Simulation summary

compound; space group; case; method; remark; result; lab value
MnSe (manganese selenide); Pmm2; gallium dopant on a manganese site (7-fold site), 1 of 12 replaced; DFT-HSE06; -; "calculated largest spacing between adjacent energy levels near the Fermi level 0.347 eV; calculated energy of the lowest unoccupied state relative to the highest occupied state 0.085 eV; total magnetization of the cell 4 μ_B; largest atomic spin magnetic moment 4.524 μ_B"; undoped MnSe (NaCl type, Fm-3m): band gap 2.5 eV
CaPdSeO6; P312; neutral missing oxygen atom, supercell size: 27 atoms; DFT-HSE06; -; "calculated largest spacing between adjacent energy levels near the Fermi level 2.335 eV; calculated energy of the lowest unoccupied state relative to the highest occupied state 2.335 eV"; -
KLi2SbSe4; I-42m; bromine dopant on a selenium site, 1 of 16 replaced; DD-RSH-CAM; doubtful; calculated largest spacing between adjacent energy levels near the Fermi level 1.333 eV; -
FrTlCl3; R-3; -; HLE17; -; "calculated largest spacing between adjacent energy levels near the Fermi level 2.545 eV; calculated energy of the lowest unoccupied state relative to the highest occupied state 1.289 eV"; -
Cd3Zn5Te8 (cadmium zinc telluride); Pmm2; neutral missing tellurium atom (site 5 of 6), supercell size: 32 atoms; r2SCAN+rVV10; -; "calculated largest spacing between adjacent energy levels near the Fermi level 1.518 eV; calculated energy of the lowest unoccupied state relative to the highest occupied state 1.518 eV"; -
SiC2N4; Pn-3m; Ni substituting for C, 1 in 16; revPBE0; doubtful: the cell isn't fully relaxed; "calculated largest spacing between adjacent energy levels near the Fermi level 3.355 eV; calculated energy of the lowest unoccupied state relative to the highest occupied state 3.123 eV"; -
Na2ScAgF6; R3; H substituting for F (4-fold site), 1 in 24; DFT-r2SCAN; -; "calculated largest spacing between adjacent energy levels near the Fermi level 3.622 eV; calculated energy of the lowest unoccupied state relative to the highest occupied state 3.622 eV"; -
Ga2Al5P5As2; Cm; cadmium dopant on a gallium site (next to 3 As and 1 P), Cd doping level: 25%; DFT-PBEsol; -; "calculated largest spacing between adjacent energy levels near the Fermi level 0.887 eV; calculated energy of the lowest unoccupied state relative to the highest occupied state 0.000 eV"; -
Zr2TiS3Se3; -; scandium dopant on a zirconium site (next to 3 S and 3 Se) in a sheet, 1 of 6 replaced; r2SCAN+rVV10; -; "calculated largest spacing between adjacent energy levels near the Fermi level 0.485 eV; calculated energy of the lowest unoccupied state relative to the highest occupied state 0.000 eV"; -
GeSi5; P63mc; -; DFT-HSE06; -; "calculated largest spacing between adjacent energy levels near the Fermi level 0.971 eV; calculated energy of the lowest unoccupied state relative to the highest occupied state 0.971 eV"; -
cubic Gd2O3; -; molybdenum dopant on a gadolinium site (site 2 of 2), 1 of 16 replaced; DFT-PBEsol; -; "calculated largest spacing between adjacent energy levels near the Fermi level 2.175 eV; calculated energy of the lowest unoccupied state relative to the highest occupied state 0.381 eV"; undoped Gd2O3 (Ia-3): band gap 5.4 eV (at an unstated temperature)
stibnite Sb2S3; Pnma; -; DD-r2SCANH; -; "calculated largest spacing between adjacent energy levels near the Fermi level 1.864 eV; calculated energy of the lowest unoccupied state relative to the highest occupied state 1.864 eV"; band gap 1.78 eV (298 K, direct)
RbCu2Br3; Cmcm; -; B3LYP; -; "calculated largest spacing between adjacent energy levels near the Fermi level 3.470 eV; calculated energy of the lowest unoccupied state relative to the highest occupied state 3.470 eV"; -
BaCa2MgSe4 (barium calcium magnesium selenide); Cmcm; iodine dopant on a selenium site (next to 4 Ca), 1 of 16 replaced; MS-PBEl; -; "calculated largest spacing between adjacent energy levels near the Fermi level 2.414 eV; calculated energy of the lowest unoccupied state relative to the highest occupied state 0.000 eV"; -
Cs2SeF2Cl4; I4/mmm; oxygen dopant on a chlorine site, 1 of 16 replaced; r2SCAN+D3(BJ); -; "calculated largest spacing between adjacent energy levels near the Fermi level 2.237 eV; calculated energy of the lowest unoccupied state relative to the highest occupied state 0.358 eV"; -
KH2N; P21212; neutral missing hydrogen atom, supercell size: 32 atoms; DFT-r2SCAN; -; "calculated largest spacing between adjacent energy levels near the Fermi level 1.536 eV; calculated energy of the lowest unoccupied state relative to the highest occupied state 1.536 eV"; -
ilmenite CdSnO3; -; silver dopant on a tin site, Ag doping level: 12.5%; DFT-r2SCAN; -; "calculated largest spacing between adjacent energy levels near the Fermi level 0.866 eV; calculated energy of the lowest unoccupied state relative to the highest occupied state 0.000 eV"; undoped CdSnO3 (ilmenite, R-3): band gap 3.07 eV
β-TeO3; -; chromium dopant on a tellurium site, 1 of 8 replaced; DFT-HSE06; -; "calculated largest spacing between adjacent energy levels near the Fermi level 2.224 eV; calculated energy of the lowest unoccupied state relative to the highest occupied state 2.224 eV"; undoped TeO3 (VF3-type rhombohedral (phase I, beta-TeO3), R-3c): band gap 3.25 eV (powder)
Al7NAs6; R3; neutral missing aluminum atom (site 3 of 3), supercell size: 42 atoms; DFT-r2SCAN; doubtful: the moment doesn't fit the electron count, so bands are partly filled on this k-mesh; "calculated largest spacing between adjacent energy levels near the Fermi level 0.877 eV; calculated energy of the lowest unoccupied state relative to the highest occupied state 0.000 eV"; -
ZnRhF6 (zinc rhodium fluoride); R-3; bismuth dopant on a rhodium site, 1 of 4 replaced; DFT-PBEsol; -; "calculated largest spacing between adjacent energy levels near the Fermi level 1.502 eV; calculated energy of the lowest unoccupied state relative to the highest occupied state 0.000 eV"; -
Cd2HgZnTe4; P-42m; In substituting for Hg, 1 in 4; DFT-HSE06; -; "calculated largest spacing between adjacent energy levels near the Fermi level 0.974 eV; calculated energy of the lowest unoccupied state relative to the highest occupied state 0.000 eV"; -
carlfriesite (CaTe3O8); -; selenium dopant on an oxygen site (site 2 of 4), 1 of 16 replaced; DFT-HSE06; doubtful: two programs disagree under PBEsol; "calculated largest spacing between adjacent energy levels near the Fermi level 2.747 eV; calculated energy of the lowest unoccupied state relative to the highest occupied state 2.747 eV"; -
chalcopyrite CuAlS2; I-42d; Se substituting for Al, 1 in 8; DFT-HSE06; doubtful: a hybrid seldom loses a moment, so this one has probably kept a false state from its start; "calculated largest spacing between adjacent energy levels near the Fermi level 1.333 eV; calculated energy of the lowest unoccupied state relative to the highest occupied state 0.000 eV; total magnetization of the cell 0.000 μ_B; largest atomic spin magnetic moment 0.000 μ_B"; undoped CuAlS2 (chalcopyrite, I-42d): band gap 3.49 eV (direct)
KCl3 (potassium chloride); P-1; -; DFT (LDA); -; "calculated largest spacing between adjacent energy levels near the Fermi level 2.182 eV; calculated energy of the lowest unoccupied state relative to the highest occupied state 2.182 eV"; -
zinkosite (ZnSO4); -; -; GW (G₀W₀@r2SCAN); -; "calculated largest spacing between adjacent energy levels near the Fermi level 7.291 eV; calculated energy of the lowest unoccupied state relative to the highest occupied state 7.291 eV"; -
GeS2; I-42d; rhenium dopant on a germanium site, 1 of 10 replaced; DFT-HSE06; doubtful; calculated largest spacing between adjacent energy levels near the Fermi level 1.597 eV; undoped GeS2 (phase not stated): band gap 3.4 eV
Pt3CdO6 (platinum cadmium oxide); Cmmm; gallium dopant on a cadmium site, 1 of 4 replaced; DFT-r2SCAN; doubtful: the moment doesn't fit the electron count, so bands are partly filled on this k-mesh; "calculated largest spacing between adjacent energy levels near the Fermi level 0.312 eV; calculated energy of the lowest unoccupied state relative to the highest occupied state 0.000 eV"; -
zinc-blende GaAs; F-43m; -; DFT-PBEsol; -; "calculated largest spacing between adjacent energy levels near the Fermi level 0.421 eV; calculated energy of the lowest unoccupied state relative to the highest occupied state 0.421 eV"; band gap 1.4 eV (300 K)
In4Al3P7 (indium aluminum phosphide); R3m; neutral missing phosphorus atom (site 5 of 7), supercell size: 42 atoms; DFT-HSE06; doubtful; "calculated largest spacing between adjacent energy levels near the Fermi level 0.293 eV; total magnetization of the cell 0.500 μ_B; largest atomic spin magnetic moment 0.047 μ_B"; -
In2Ga2Al3P7; R3m; neutral P vacancy (site 5 of 7), 42-atom cell; mBEEF; -; "calculated largest spacing between adjacent energy levels near the Fermi level 0.749 eV; calculated energy of the lowest unoccupied state relative to the highest occupied state 0.000 eV"; -
AsOF; Cc; Ni substituting for As, 1 in 12; DFT-HSE06; -; "calculated largest spacing between adjacent energy levels near the Fermi level 2.256 eV; calculated energy of the lowest unoccupied state relative to the highest occupied state 2.220 eV; total magnetization of the cell 3 μ_B; largest atomic spin magnetic moment 2.089 μ_B"; -
Mg2AgO6I; R3; Cu substituting for Ag, 1 in 4; DFT-HSE06; -; "calculated largest spacing between adjacent energy levels near the Fermi level 2.167 eV; calculated energy of the lowest unoccupied state relative to the highest occupied state 1.299 eV"; -